Simulation summary

## LaNi₂BiC (Cmcm)
r2SCAN results
mass density: 8.780 g/cm^3
average nearest-neighbor distance: 2.143 Å
a-axis length: 4.126 Å
b-axis length: 12.58 Å
lattice parameter c: 6.957 Å
mean distance between the bismuth site and the 6 closest atoms: 2.740 Å

## ZnIn2SnAs4 (I-42m)
PET-OMat-S (machine-learned potential) results
volume per atom: 28.0 Å³ per atom

## Lu₂CuO₄ (Cmce)
PBEsol results
volume per atom: 11.6 Å³ per atom

## L12 TaRh₃ (Pm3̄m), +1.2% axial strain in the [001] direction
HISS+SOC results
lowest zone-center optical phonon frequency (negative if imaginary): 125.3 1/cm

## AlBP2 (P3m1)
LDA results
computed Eg (direct): 1.298 eV

## Zr₈Sn₃Ge (P422)
HSE06 results
computed E_gap: 0.00 eV

## TiRh₅ (Cmmm), -1% axial strain in the [001] direction
PBEsol results
remark: without LO-TO splitting
highest phonon wavenumber at q = 0 (without LO–TO splitting): 261 1/cm

## Ta₂MoCN₂ (Ama2)
LDA results
remark: doubtful: it includes the strain energy of another functional's geometry
E_f: -1.08 eV per atom

## Si₄GeSn₃ (Cmm2)
r2SCAN results
lowest zone-center optical phonon frequency (negative if imaginary): 62.21 1/cm

## CaGeO3 (Cmcm)
PBEsol results
remark: without LO-TO splitting
highest phonon wavenumber at q = 0 (without LO–TO splitting): 706 1/cm

## Fe₃AlNi₂ (P3m1)
PBEsol results
remark: doubtful
lowest zone-center optical phonon frequency (negative if imaginary): 87.94 1/cm

## Cs₃RbTe₂ (P4̄m2), (001) biaxial strain, ε∥ = +1.5%, ε⊥ = 0
r2SCAN+D3(BJ) results
total energy per atom referenced to zero strain: 2.076 meV per atom
⟨σ∥⟩ (tension positive): 0.378 GPa

## zinc-blende SiGe (F4̄3m), 6 GPa
HSE06 results
computed E_gap: 1.03 eV
experiment: Si0.5Ge0.5 (alloy, amorphous): optical gap 1.43 eV (film, hydrogenated a-Si,Ge:H, about 50 at.% Ge, magnetron sputtered, Tauc plot)

## MgNa₂SnTe₄ (I4̄)
PBEsol results
lowest zone-center optical phonon frequency (negative if imaginary): 27.79 1/cm
average high-frequency dielectric constant: 6.415
orientationally averaged refractive index in the long-wavelength limit: 2.533

## Ga3PAsSb (C2221)
PBEsol results
average electron effective mass: 0.04 m₀

## Cd₄HgS₃Se₂ (Imm2)
WC results
remark: doubtful: it includes the strain energy of another functional's geometry
E_f: -0.51 eV per atom

## beta-diniobium nitride (P3̄1m)
PET-OMat-S (machine-learned potential) results
E_f: -0.88 eV per atom
experiment: formation enthalpy -255.6 kJ/mol, or -0.8832 eV/atom (298.15 K, combustion bomb calorimetry)

## HfTa₂Mo₃C₆ (P4/mmm)
PET-MAD-S 1.6 (machine-learned potential) results
K0: 280 GPa

## Ca₂SnSe₄ (Pbam)
HSE06 results
computed E_gap: 0.92 eV

## Cd₃Hg₂Te₅ (I4̄m2)
PBEsol results
remark: without LO-TO splitting
highest phonon wavenumber at q = 0 (without LO–TO splitting): 153 1/cm

## barium indate (P4/mmm)
r2SCAN results
remark: without LO-TO splitting
highest phonon wavenumber at q = 0 (without LO–TO splitting): 713 1/cm

## rhombohedral bismuth, +1.5% axial strain in the [11̄00] direction
r2SCAN+rVV10 results
computed E_gap: 0.00 eV
experiment: unstrained Bi (R-3m): smallest direct gap 0.01 eV (0 K, L-point gap of a semimetal, indirect band overlap)

## BaHfSb₂O₈ (C2/m), lattice parameters set to BaHfAs₂O₈ values
PBEsol results
lowest zone-center optical phonon frequency (negative if imaginary): -60.30 1/cm
average high-frequency dielectric constant: 3.771
orientationally averaged refractive index in the long-wavelength limit: 1.942

## MgHg₂Se₃ (Cmc2₁)
PET-OMAD-S (machine-learned potential) results
E_f: -0.53 eV per atom